DFT results

- ordered HfAs$_{0.5}$P$_{0.5}$(10$\bar{1}$0) surface (space group R$\bar{3}$m), slab thickness = 6.4 Å: HSE06 density of states within about 0.2 eV of the Fermi energy 0.421 states/eV per atom
- W$_2$MoN$_3$(11$\bar{2}$0) surface (space group P$\bar{6}$m2), slab thickness = 7.1 Å: r2SCAN+rVV10 work function 4.60 eV
- NbCo$_2$Al$_3$(110) surface (space group P4/mmm), slab thickness = 4.0 Å: HSE06 density of states within about 0.2 eV of the Fermi energy 0.365 states/eV per atom
- Ca$_6$AgGa$_5$(010) surface (space group Cmmm), slab thickness = 23.0 Å: HSE06 (remark: doubtful: it includes the strain energy of another functional's geometry) surface formation energy 0.73 J m⁻²
- Ba$_2$ZrTaO$_6$ (space group Fm$\bar{3}$m): LAK (remark: doubtful: it includes the strain energy of another functional's geometry) formation energy referenced to the Pm$\bar{3}$m phases of BaTaO$_3$ and BaZrO$_3$ -8.572 meV/atom
- WRh2Cu (space group I4/mmm): r2SCAN+SOC atomic volume 13.6 Å³/atom
- Hf3ZrC2N2 (space group C2/m), (010) surface, 6.5 Å film: LDA density of states within about 0.2 eV of the Fermi energy 0.546 states/eV per atom
- Rb$_2$CuCl$_2$Br$_2$ (space group P2$_1$/c), Ag replacing Cu, 1 out of 4: PBEsol+D3(BJ) computed width of the largest electronic gap close to E$_F$ 3.108 eV, computed highest occupied to lowest unoccupied eigenvalue gap 0.000 eV; vs experiment: undoped Rb2CuCl2Br2 (Cmce): optical gap = 1.88 eV (powder, called the band gap by the source)
- ordered Mg$_{0.375}$Zn$_{0.625}$S$_{0.625}$Se$_{0.375}$ (space group P3m1), I replacing Se (site 3 of 3), 1 out of 12: HSE06 computed width of the largest electronic gap close to E$_F$ 2.354 eV, computed highest occupied to lowest unoccupied eigenvalue gap 0.000 eV
- iron(II) diphosphate(010) surface (space group P2$_1$/c), slab thickness = 4.9 Å: r2SCAN+rVV10 maximum site-projected spin moment 3.504 μ_B
- Nb$_2$Rh$_9$Zn (space group P4/mmm): HSEsol density of states within about 0.4 eV of the Fermi energy 0.507 states/eV per atom
- Nb$_2$W$_2$Mo(110) surface (space group Fmm2), slab thickness = 7.8 Å: PBEsol density of states within about 0.2 eV of the Fermi energy 0.941 states/eV per atom